Calculated properties

According to MACE-MPA-0 (machine-learned potential), In4GaAlP2As4 in P1 has an enthalpy of formation of -0.30 eV/atom. At the PBEsol+DMFT level, LaNi2B2C in I4/mmm shows a largest long-lived d-shell local moment in the paramagnetic state of 0.066 μB, an instantaneous d-shell moment (maximum over sites) of 1.029 μB and a quasiparticle mass renormalisation of 1.192. At the TASK level, HgMnSe₂ in #160 (remark: not the ground state) shows a highest spin moment of any atom of 4.578 μB. At the r2SCAN+D3(BJ) level, MgInAlSe4 in I-4 (remark: doubtful) shows a hole eff. mass (directional harmonic avg.) of 1.472 m0. According to r2SCAN, NaRuF6 in R-3 (+0.5% biaxial strain in the (0001) plane) (remark: without LO-TO splitting) has a highest phonon wavenumber at q = 0 (without LO–TO splitting) of 660 cm^-1. At the HSE06 level, CoSi in Immm shows a calculated energy gap of 0.00 eV. According to r2SCAN, TaVB₄ in #191 has a ρ × λ parallel to the c axis of 8.031 10⁻¹⁶ Ω m². According to r2SCAN, ScInAl₂N₄ in #12 (external pressure of 4 GPa) has a volume per atom of 10.0 Å³/atom. According to LDA, α-PbO in P4/nmm (-1.5% biaxial strain in the (110) plane) has a volume per atom of 18.9 Å³/atom. In experiments on unstrained PbO (P4/nmm), the volume is 19.83 Å³/atom (295 K, diffraction). At the Stillinger-Weber (force field) level, Zn₂Hg₂SSe₃ in #156 shows a volume per atom of 24.6 Å³/atom. At the SG4 level, CsCuC₂ in #123 (same cell size and shape as RbCuC₂) (remark: without LO-TO splitting) shows a highest phonon wavenumber at q = 0 (without LO–TO splitting) of 1962 cm^-1. In experiments on unstrained CsCuC2 (P42/mmc), the highest zone-centre phonon is 1945 cm⁻¹ (powder, Raman). At the BLYP level, V₅Mo in #123 shows a N(E) within ~0.2 eV of EF of 1.586 states/eV per atom. At the PBEsol level, Ca₂Ga₄Se₅S₃ in #1 shows a hole eff. mass (directional harmonic avg.) of 0.604 m0, a GH of 23.02 GPa, a Hill-averaged Young's modulus of 57.77 GPa, a maximum zone-centre vibrational frequency of the computational cell of 362.7 cm^-1, an alloy formation enthalpy from the Cccm parent compounds CaGa₂S₄ and CaGa₂Se₄ of 6.835 meV/atom and a Hill-averaged Poisson ratio of 0.255. At the mTASK level, SrCaO₂ in #166 shows a hole eff. mass (directional harmonic avg.) of 0.987 m0. At the HSE06 level, Hf₂Pd₃Ag in #99 (+0.5% [001] uniaxial strain) shows a N(E) within ~0.2 eV of EF of 0.275 states/eV per atom, an E_strain of 0.281 meV/atom and a σ (uniaxial, tension positive) of 0.939 GPa. According to HISS, Cd₃Hg₂SeTe₄ in #160 ((101̄0) in-plane biaxial strain of -2.4%) has a calculated smallest direct gap of 0.931 eV, an E_strain of 8.816 meV/atom and an average in-plane stress (tensile positive) of -1.759 GPa. At the r2SCAN level, TaCoGe in #129 shows a volume per atom of 14.0 Å³/atom. According to PBEsol, In4AsBi3 in R3m has a N(E) within ~0.2 eV of EF of 0.114 states/eV per atom, a GH of 15.49 GPa, a Hill-averaged Young's modulus of 41.04 GPa, an elastic modulus C11 of 62.05 GPa, an elastic modulus C12 of 29.18 GPa and an elastic modulus C13 of 25.13 GPa. According to SevenNet-l3i5 (machine-learned potential), Pb₄HgZnTe₆ in #156 has an enthalpy of formation of -0.26 eV/atom. According to PET-OMat-S (machine-learned potential), NbPdCu₄ in #216 has a softest optical mode frequency at q = 0 (negative if unstable) of 89.98 cm^-1. According to PBEsol, Au₆LiAg in #65 (-0.75% [010] uniaxial strain) has a softest optical mode frequency at q = 0 (negative if unstable) of 54.26 cm^-1. According to HSE06, Sr3Al2As3P in C2 (-1.2% uniaxial strain along [100]) has a lattice constant a of 13.33 Å, a unit cell dimension b of 10.41 Å, a cell length c of 6.813 Å, a theoretical density of 4.022 g/cm^3, a mean NN distance of 2.641 Å and a minimum first-shell distance around As of 2.465 Å. According to r2SCAN, VCoGe in #216 has a hole eff. mass (directional harmonic avg.) of 1.372 m0. According to r2SCAN+rVV10, TiSnTe₄ in #156 ((0001) in-plane biaxial strain of -0.75%) has a lattice constant a of 3.943 Å, a cell length c of 13.53 Å, a theoretical density of 6.171 g/cm^3, a mean NN distance of 2.853 Å, a minimum first-shell distance around Te of 2.797 Å and a largest Te–ligand distance in the first coordination shell of 2.910 Å.